Calculated properties

L12 LuGa3 was studied in PET-OMAD-S (machine-learned potential), where its shear modulus (Hill average) equals 33.57 GPa, its Young's modulus (Hill average) equals 87.01 GPa, its elastic constant C11 equals 110.7 GPa, its elastic constant C12 equals 51.30 GPa, its elastic constant C44 equals 36.42 GPa and its Poisson's ratio (Hill average) equals 0.296.

Within PET-OMAD-S+D3(BJ) (machine-learned potential), KY2CuS4 (Cmcm, no. 63) (+1% biaxial strain parallel to (001)) is found to have an energy relative to the unstrained cell of 1.601 meV/atom and a mean in-plane stress, positive in tension of 1.185 GPa.

Hf2Zr2NbN5 (Cm, no. 8) was studied in DFT-LDA, where its formation energy equals -2.29 eV/atom.

Within DFT-LDA, K2NCl (P-6m2, no. 187) is found to have a density of states within about 0.2 eV of the Fermi level of 0.674 states/eV per atom.

L12 ZrIr3 (Pm-3m) was studied in RPBE, where its density of states within about 0.2 eV of the Fermi level equals 0.723 states/eV per atom and its mean Fermi velocity equals 4.885 10⁵ m/s.

Within optB88-vdW, Hf3TiN4 (Pm-3m, no. 221) (+3% (001) biaxial strain, out-of-plane dimension fixed) is found to have a density of states within about 0.2 eV of the Fermi level of 0.424 states/eV per atom.

beta-tridymite SiO2 (P63/mmc) (-3% uniaxial strain along [1-100]) was studied in DFT (PBEsol), where its mean transverse strain equals 0.999 %.

PbNb2O6 (R3) (+0.5% biaxial strain in the (0001) plane) was studied in PET-OMAD-S (machine-learned potential), where its volume equals 13.7 Å³/atom. When unstrained PbNb2O6 (R3m) is measured, the volume is 13.62 Å³/atom (diffraction).